BaTa₂O₆ (space group C2/m), (110) surface, 14.3 Å thick by HSE06 → electron affinity 1.82 eV
BaLa₃ (space group P4/mmm) by HISS → density of states within about 0.2 eV of the Fermi level 1.342 states/eV per atom, mean Fermi velocity 3.242 10⁵ m/s
Cu2NiAsS4 (space group I-42m) by r2SCAN → volume 17.8 Å³ per atom
HgMgSeTe (space group R3m), Cu_Hg, substitution level 1/7 by r2SCAN → substitution energy 0.84 eV
Pd₃PtGe₂ (space group C2/c), (001) surface, 3.8 Å thick by SevenNet-0 (machine-learned potential) → surface energy 1.06 J/m²
Cs₂AuAs (space group Cmcm), V_As⁰, supercell of 32 atoms by r2SCAN → mean outward shift of the defect site's first shell of neighbours -0.156 Å, largest shift of a host atom 0.385 Å
Ag₈Ge, (100)-oriented film, about 9 Å thick, with lithium in place of the outermost silver by HSE06 (remark: doubtful) → density of states within about 0.2 eV of the Fermi level 0.373 states/eV per atom
Pd₂ZnIn₂ (space group P4/mbm), (100) surface, 3.4 Å thick by HSE06 → density of states within about 0.2 eV of the Fermi level 0.469 states/eV per atom
Hf₂TaSSe₅ (space group Cm) by BEEF-vdW (remark: doubtful: it includes the strain energy of another functional's geometry) → formation energy -1.15 eV per atom
Cd₃Hg₂Se₄Te (space group P1) by HSE06 → calculated widest gap near the Fermi level 0.547 eV, calculated gap between filled and empty levels 0.547 eV
Ca₅ZnO₆ (space group C2/m), (010) surface, 14.9 Å thick by PBEsol → surface energy 1.45 J/m²
FePt₃Ga (space group C2/c) by PBEsol+DMFT → largest lasting moment of a d shell in the paramagnet 2.799 μB, largest instantaneous moment of a d shell 2.951 μB
NbFeNi₂ (space group I4/mmm), (100) surface, 7.2 Å thick by r2SCAN (remark: doubtful) → work function 4.29 eV
Zr₂Ta₃Si₄ (space group P2₁/c) by MACE-MPA-0 (machine-learned potential) → bulk modulus 193 GPa
Mg₂Y₂Cu (space group Ibam), (100) surface, 12.7 Å thick by r2SCAN+D3(BJ)+SOC → work function 2.85 eV
TaIr₂ (space group I4₁/amd) by PBEsol (remark: without LO-TO splitting) → highest zone-center phonon frequency 203 cm⁻¹
Sn₂PtS₆ (space group C2/m), two-dimensional crystal, 2-layer-thick film by GAM → calculated band gap 1.67 eV
Zr3S2Se4, Bi substituting for Se (site 1 of 2) in a sheet, 1 in 12 by vdW-DF-cx → substitution energy 2.67 eV
MgV₄S₈ (space group F4̄3m) by r2SCAN → net magnetic moment 0.46 μB per atom
Sr₂RuGa₃ (space group P6₃/mmc), (101̄0) surface, 14.9 Å thick by HSE06 → work function 2.30 eV
Rh₅Zn (space group P4/mmm) by SevenNet-0 (machine-learned potential) → shear modulus (Hill average) 47.43 GPa, Young's modulus (Hill average) 131.6 GPa, elastic constant C11 286.5 GPa, elastic constant C12 122.7 GPa, elastic constant C13 175.0 GPa, elastic constant C33 224.5 GPa
IrIn6 (space group P4/mmm), Cd substituting for In (site 1 of 3), 1 in 24 by r2SCAN → lattice constant a 4.579 Å, lattice constant c 8.001 Å, mean distance from the doped site to its 12 nearest neighbours 3.289 Å, change in volume per atom -0.524 %
MoTe2 (space group P-6m2), sheet, 4 layers by HSE06 → calculated band gap 1.47 eV [observed: MoTe2 (P63/mmc): optical gap 1.1 eV (nanostructure, 1 layer, absorption spectrum)]
GaAl₂P₂Sb (space group I4̄m2), (100) surface, 8.0 Å thick by r2SCAN+SOC → electron affinity 4.13 eV